First-principles data

With PBE, we obtain for the L12 PdFe₃ (111) surface (6.5 Å thick layer) a WF of 4.7 eV.
With PBE, we obtain for a neutral As-on-Al antisite (site 1 of 3) in Al3Ga5As8 [P1] (32-atom cell) an average outward displacement of the defect's nearest neighbors of 0.134 Å and a maximum change in position of a host atom of 0.161 Å.
With PBEsol, we obtain for a v_Ti× center in AlMoTi₂ [No. 225] (supercell size: 32 atoms) an electronic DOS in a window of about ±0.4 eV centered on the Fermi energy of 0.777 states/eV per atom.
Calculations on a Hg_Ga center in ZnGaInO₄ [No. 160] (1 out of 4) with PBE+D3(BJ) yield a computed largest energy gap near the Fermi level of 0.452 eV and a computed occupied-unoccupied gap of 0.000 eV. Measurements on undoped ZnGaInO4 (R-3m) find a band gap of 3.27 eV (powder, optical gap).
With PBEsol, we obtain for Cu₂TiHfGe₂ [No. 107] an E_form of -0.5 eV/atom.
With PBE, we obtain for a Ga_Cu center in ZnCuSe₂ [No. 160] (1 out of 7) an electronic DOS in a window of about ±0.4 eV centered on the Fermi energy of 0.435 states/eV per atom.
With BLYP, we obtain for a neutral Si vacancy (next to 1 Mo, 5 Si, 3 Ta and 1 W) in TaWMoSi6 [Fmm2] (27-atom cell) (remark: doubtful: the average over energy may be far from the value at the Fermi level itself, and can even change the other way) an electronic DOS in a window of about ±0.4 eV centered on the Fermi energy of 0.377 states/eV per atom.
Calculations on the Cr₂SbTe (112̄0) surface [No. 187] (8.0 Å thick layer) with PBEsol yield a WF of 4.5 eV.
With PBE+D3, we obtain for an In_Zn center in a sheet of Ga₂ZnS₄ (1 out of 4) a WF of 3.5 eV.
Calculations on an ultrathin sheet of TiSSe [No. 156] (3-layer stack) with optB88-vdW (remark: doubtful) yield a WF of 5.6 eV.
With PET-OMat-S (machine-learned potential), we obtain for Sn₂Cu₃Ni₃ [No. 6] an arithmetic mean of the Voigt and Reuss shear moduli of 42.91 GPa, a modulus of elasticity (Hill average) of 116.4 GPa and a Hill-averaged Poisson ratio of 0.357.
With r²SCAN, we obtain for a Sb_Co center in SnCoNa₂O₄ [No. 12] (1 out of 4) a total magnetic moment per cell of 8 Bohr magnetons and a largest single-site spin moment (m_max) of 2.373 Bohr magnetons.
Calculations on a neutral Se vacancy in a sheet of WSeTe (36-atom cell, from the pure elements) with PBE (remark: doubtful: it includes the strain energy of another functional's geometry) yield an E_form of 2.8 eV.
With HSE06, we obtain for a sheet of 2H-SnS2 [P-3m1] (1 layer) a valence band maximum below the vacuum level of 7.4 eV. As measured, SnS2 (P-3m1) has an ionisation energy of 6.44 eV (single crystal, 300 K, slight surface contamination, possible band bending, XPS).
Calculations on L12 Fe3Ni [Pm-3m] with PET-OMat-S (machine-learned potential) yield an arithmetic mean of the Voigt and Reuss shear moduli of 67.41 GPa, a modulus of elasticity (Hill average) of 166.6 GPa, an enthalpy of mixing ΔH_mix with respect to pure Fm3̄m iron and Fm3̄m nickel of -21.95 meV atom⁻¹, a Hill-averaged Poisson ratio of 0.236, an isotropic aggregate VP of 4.658 km s⁻¹ and a transverse wave speed cT in a polycrystalline solid of 2.738 km s⁻¹.
Calculations on an ultrathin sheet of SiC [No. 187] (2-layer stack) with rev-vdW-DF2 yield a computed Eg (direct) of 2.005 eV. As measured, bulk SiC (cubic, F-43m) has a smallest direct gap of 6.0 eV (300 K).
With MACE-MPA-0 (machine-learned potential), we obtain for the (100) surface of Ga2AlAs3 [Imm2] (10.2 Å film) a γ_surf of 0.6 J/m2.
Calculations on TaTiSi₂ [No. 187] with r²SCAN yield a lattice parameter a of 2.931 Å and a lattice parameter c of 8.267 Å.
With PET-OMat-S (machine-learned potential), we obtain for the (010) surface of WMn [Cmmm] (8.6 Å film) a γ_surf of 2.8 J/m2.
With PBE, we obtain for SnSi₂CGe₂ [No. 119] (remark: doubtful) an electronic DOS in a window of about ±0.2 eV centered on the Fermi energy of 0.313 states/eV per atom.
With GLLB-SC, we obtain for Sb₂O₂BrI [No. 99] a hole effective mass mh* harmonically averaged over directions of 0.784 m_e.
With PBE, we obtain for the MoWTa (100) surface [No. 107] (7.9 Å thick layer) an electronic DOS in a window of about ±0.2 eV centered on the Fermi energy of 1.081 states/eV per atom.
With LDA, we obtain for the (010) surface of AgAlSSe [Cc] (8.2 Å film) an electron affinity of 4.2 eV.
With LDA, we obtain for an ultrathin sheet of Ga₆Te₃SeS₂ (remark: doubtful) a valence band maximum below the vacuum level of 4.9 eV.